Calculations on rock-salt AgF in #225 with r2SCANh (remark: without LO-TO splitting) yield a highest optical phonon frequency at Γ of 190 cm⁻¹. Measurements on it find a zone-centre TO phonon of 176 cm⁻¹ (low temperature).
Calculations on wolframite-type MgO4W in #13 with optB88-vdW (remark: without LO-TO splitting) yield a highest optical phonon frequency at Γ of 893 cm⁻¹. In experiments on it, the highest zone-centre phonon is 917 cm⁻¹ (Raman spectroscopy).
Calculations on MnO3Tb in #62 with DFT-HSE06 (remark: without LO-TO splitting) yield a highest optical phonon frequency at Γ of 678 cm⁻¹. Experiment gives it a highest zone-centre phonon of 612.2 cm⁻¹ (powder, polarized micro-Raman at room temperature).
With optB88-vdW, we obtain for Te2W in #31 (remark: without LO-TO splitting) a highest optical phonon frequency at Γ of 227 cm⁻¹.
With vdW-DF2, we obtain for rutile F2Mn (remark: without LO-TO splitting) a highest optical phonon frequency at Γ of 436 cm⁻¹. In the lab, it shows a highest zone-centre phonon of 480.5 cm⁻¹ (rutile, antiferromagnetic, 5 K, Raman scattering).
With MS2, we obtain for wurtzite GaN in #186 (remark: without LO-TO splitting) a highest optical phonon frequency at Γ of 684 cm⁻¹. Experimentally, it has a highest zone-centre phonon of 692 cm⁻¹ (300 K, inelastic x-ray scattering).
Calculations on scheelite-type BaMoO4 with HSE06+D3 (remark: without LO-TO splitting) yield a highest optical phonon frequency at Γ of 946 cm⁻¹. When BaMoO4 (I41/a) is measured, the highest zone-centre phonon is 892 cm⁻¹ (spontaneous Raman).
Calculations on F4LiY in #88 with DFT-r2SCAN (remark: without LO-TO splitting) yield a highest optical phonon frequency at Γ of 473 cm⁻¹. Measurements on it find a highest zone-centre phonon of 447 cm⁻¹ (Raman).